In the lab, NbCo3 (phase not stated) shows a formation enthalpy of -14.1 kcal/mol (298 K). Calculations on NbCo3 (P63mc) with GGA-PBE yield a formation energy from the elements of -0.1 eV/atom.
Calculations on BiCu3O8Se2Cl francisite with revPBE yield an electronic contribution to the dielectric constant of 6.15.
As measured, MgS (Fm-3m) has a refractive index of 2.271 (B1, at 589 nm). Calculations on rocksalt MgS with r2SCAN0 (remark: of the electrons alone, at long wavelengths) yield an optical index n of 2.16 and an optical birefringence of 0.000.
With PBE0, we obtain for NiLaC2 (Amm2, orthorhombic) an average volume per atom of 14 Å3/atom.
As measured, NaSi3BO8 (P-1) has a bulk modulus of 69.8 GPa (triclinic feldspar, B ordered in T1o, single crystal, 300 K, high-pressure single-crystal X-ray diffraction). Calculations on reedmergnerite (NaSi3BO8) with HSEsol, Reuss's bound, as under hydrostatic pressure yield an incompressibility of 68 GPa.
In the lab, TiTe2 (P-3m1) shows a band gap of 0 eV (metallic, no gap). With SCAN, we obtain for CdI2-type TiTe2 a theoretical electronic band gap of 0.0 eV.
Experiment gives AuCl3 (P21/c) a volume of 26.81 Å³/atom (diffraction). With GGA-PBEsol, we obtain for AuCl3 (P21/c, monoclinic) an average volume per atom of 28 Å3/atom.
Calculations on CuLaOTe (P4/nmm, tetragonal) with HSE yield an average volume per atom of 21 Å3/atom.